Simulation summary

MACE-MPA-0 (machine-learned potential) gives ordered Co₂Hf₀.₅Ti₀.₅Si₂ [Cmmm, #65] a bulk modulus B of 183 GPa. LDA predicts that MnPdNi2 [P4/mmm] has a net magnetic moment μ of 1.05 μB/atom. PBEsol gives La₂Ni₃Ge [P6̄m2, #187] ((0001)-plane biaxial strain: +0.5%) a density of states within about 0.2 eV of the Fermi energy of 0.676 states/eV per atom, an E(ε) − E(0) of 0.544 meV atom⁻¹ and a mean in-plane stress σ_∥ (positive = tensile) of 0.859 GPa. LDA gives CsVOBrCl₃ [P1, #1] ((100)-plane biaxial strain: +1%) an E(ε) − E(0) of 0.301 meV atom⁻¹ and a mean in-plane stress σ_∥ (positive = tensile) of 0.195 GPa. PBEsol gives LaPtIrP2 [I-4m2] (remark: without LO-TO splitting) an ω_max(Γ) of 319 cm-1. PET-MAD-S 1.6 (machine-learned potential) predicts that A15 Cr₃Pt has a lowest zone-center optical phonon frequency (negative if imaginary) of 36.21 cm-1. r²SCAN gives NbMoSi₄C₆ [P3m1, #156] a volume of 11.4 Å3/atom. LAK gives LiCd₂InTe₄ [I4̄2m, #121] (remark: doubtful: it includes the strain energy of another functional's geometry) a ΔE_f of -0.69 eV atom⁻¹. Experimentally, KAlO2 (Pbca) has a volume of 14.35 Å³/atom (diffraction). r²SCAN gives KAlO2 [I-42d] a volume of 14.4 Å3/atom. PET-MAD-S 1.6+D3(BJ) (machine-learned potential) predicts that K4InBr5 [I4/m] has a bulk modulus B of 17 GPa. MACE-MPA-0 (machine-learned potential) gives BaSrBiSbO₆ [Cm, #8] a volume of 15.8 Å3/atom. r2SCAN+SOC gives Ca₂IrGaN [P4/mmm, #123] a density of states within about 0.2 eV of the Fermi energy of 0.474 states/eV per atom. PBEsol predicts that Mg₂AsSbO₆ [R3̄, #148] has a ΔE_f of -1.80 eV atom⁻¹. r²SCAN predicts that TaInS₂ [P6̄m2, #187] (ε = +2.4% along [0001], all other strain components zero) has a phonon resistivity ρ_ph perpendicular to c at T = 300 K of 36.95 μΩ·cm, a phonon resistivity ρ_ph parallel to c at T = 300 K of 64.86 μΩ·cm, an electron-phonon coupling parameter of 0.628 and an electron mean free path at 300 K of 5.518 nm. LDA gives MgZrIrNi [F-43m] a lowest zone-center optical phonon frequency (negative if imaginary) of 148.4 cm-1. LAK gives beta-MoB [Cmcm] (+1% biaxial strain in the (010) plane) a density of states within about 0.2 eV of the Fermi energy of 0.423 states/eV per atom, a mean magnitude of the group velocity on the Fermi surface of 5.995 10⁵ m/s, an E(ε) − E(0) of 3.361 meV atom⁻¹ and a mean in-plane stress σ_∥ (positive = tensile) of 5.226 GPa. PET-OMat-S (machine-learned potential) predicts that NbFeIr₆ [P6̄m2, #187] (remark: not the ground state) has a polycrystalline transverse sound velocity of 2.689 km/s and a Debye temperature Θ_D from the average sound velocity of 365.5 K. GAM predicts that K2Na2MgZn3P4 [Fmm2] (+3% uniaxial strain along [100]) has a calculated bandgap energy of 1.11 eV. LDA gives In₂N [R3̄m, #166] a volume of 16.7 Å3/atom. PET-OMat-S (machine-learned potential) predicts that MgCd₂Ge₃As₆ [C2, #5] has a volume of 26.2 Å3/atom. HSE06 gives Pb₄MgS₅ [R3̄m, #166] (with the lattice vectors of Pb₄CdS₅) a calculated min. direct gap of 1.086 eV. rVV10 predicts that In2Te5 [C2/m] (+1.5% uniaxial strain along [010]) has an E(ε) − E(0) of 1.022 meV atom⁻¹ and a uniaxial stress (+ tensile, − compressive) of 0.612 GPa. HSE06 gives MgLu3O [Pm-3m] (+3% biaxial strain in the (111) plane, other dimensions held) a density of states within about 0.2 eV of the Fermi energy of 0.506 states/eV per atom, an E(ε) − E(0) of 19.85 meV atom⁻¹ and a mean in-plane stress σ_∥ (positive = tensile) of 4.730 GPa. PET-OMAD-S (machine-learned potential) predicts that Sc₃Sb₂ [R3̄m, #166] has a ΔE_f of -0.71 eV atom⁻¹.